Computed values

TaPd2 (Immm), +2.4% biaxial strain in the (001) plane by DFT (LDA) -> atomic volume 15.4 Å³/atom [measured: unstrained TaPd2 (Immm): volume = 15.36 Å³/atom (diffraction)]
AlW4Ge (I422) by PET-OMAD-S (machine-learned potential) -> atomic volume 15.0 Å³/atom
Hf2Sb (Fmmm) by DFT-PBEsol -> atomic volume 21.4 Å³/atom
SnMnSrSb (Cmcm) by MACE-MPA-0 (machine-learned potential) (remark: doubtful: it relaxed to a cell whose proportions differ from the given one's by over 8%) -> atomic volume 27.4 Å³/atom
PtNi3Fe2 (P4/mmm) by DFT-r2SCAN -> atomic volume 11.9 Å³/atom
chalcopyrite ZnSnP2 (I-42d), +3% uniaxial strain along [110] by PET-OMat-S (machine-learned potential) -> atomic volume 23.6 Å³/atom
Ti2V2Ru (R-3m) by DFT-HSE06 -> atomic volume 14.3 Å³/atom
PtPbS2Se2 (Imm2) by PET-OMat-S (machine-learned potential) -> atomic volume 26.5 Å³/atom
PbZr3Ba4O12 (Im-3m) by r2SCANh -> atomic volume 14.9 Å³/atom
Hf4Au4InGa3 (P-43m) by DFT-HSE06 -> atomic volume 20.7 Å³/atom
AlCo2FeC (P4/mmm), +1% biaxial strain in the (100) plane by DFT-HSE06 -> atomic volume 10.9 Å³/atom
In7N3As3Sb (Imm2), -2.4% uniaxial strain along [001] by HSEsol -> atomic volume 22.0 Å³/atom
Zn5Se3STe (Cm), +2% biaxial strain in the (001) plane by DFT-PBEsol -> atomic volume 23.1 Å³/atom
SiGe9 (I-4m2), -1.6% uniaxial strain along [110] by DFT (LDA) -> atomic volume 21.4 Å³/atom
W3Ga (Pm-3n) by DFT-PBEsol -> atomic volume 15.2 Å³/atom
alpha-Bi2O3, +0.8% biaxial strain in the (001) plane by CHGNet 0.3.0+D3(BJ) (machine-learned potential) (remark: doubtful: it relaxed to a cell whose proportions differ from the given one's by over 8%) -> atomic volume 16.3 Å³/atom [measured: unstrained Bi2O3 (P21/c): volume = 16.51 Å³/atom (diffraction)]
Ga2ScY (Amm2) by SevenNet-0 (machine-learned potential) -> atomic volume 22.2 Å³/atom
W2Hf2CN2 (Imm2) by DFT-PBEsol -> atomic volume 11.9 Å³/atom
Rb2TiF4Cl2 (C2/m) by DFT-PBEsol -> atomic volume 21.1 Å³/atom
MgHgSe2 (Pmc2_1), +3.6% biaxial strain in the (001) plane by DFT-HSE06 -> atomic volume 29.0 Å³/atom
Mg4P6Sb12S (I-43m) by DFT-r2SCAN -> atomic volume 32.5 Å³/atom
AlSc2N3 (I4/mmm), at 4.5 GPa by GAM -> atomic volume 10.5 Å³/atom
Al3In2P2Sb3 (R3m) by r2SCAN+D4 -> atomic volume 27.6 Å³/atom
InGa2P2Sb (Imm2) by DFT (LDA) -> atomic volume 23.8 Å³/atom